Crystal, Space group, Case, Functional, Remark, Cell volume per atom [Å3/atom], expt.
CuAg2Sb, "Pmn2_1, No. 31", -, PBE+D3, -, 18.1, -
Mo2TaCN2, "Amm2, No. 38", -, GGA-PBE, -, 10.5, -
MnFePtNi, P4mm, -, DFT-LDA, doubtful: it relaxed to a cell whose proportions differ from the given one's by over 8%, 11.6, -
Ni3Nb, "I4/mmm, No. 139", under an applied pressure of 6 GPa, PET-OMat-S (machine-learned potential), -, 12.1, Ni3Nb (I4/mmm) at ambient pressure: volume 12.14 Å³/atom (diffraction)
In4PAs2Sb, "R3m, No. 160", -, vdW-DF-cx, -, 29.9, -
ordered Sn0.2Si0.8C, "Imm2, No. 44", biaxially strained by -0.5% in the (001) plane, GFN1-xTB (tight binding), -, 11.5, -
rutile MgF2, "P4_2/mnm, No. 136", under an applied pressure of 2.5 GPa, MACE-MPA-0 (machine-learned potential), -, 11.1, MgF2 (P42/mnm) at ambient pressure: volume 10.87 Å³/atom (diffraction)
CaAg4SrO4, "C2, No. 5", -, GGA-PBE, -, 18.9, -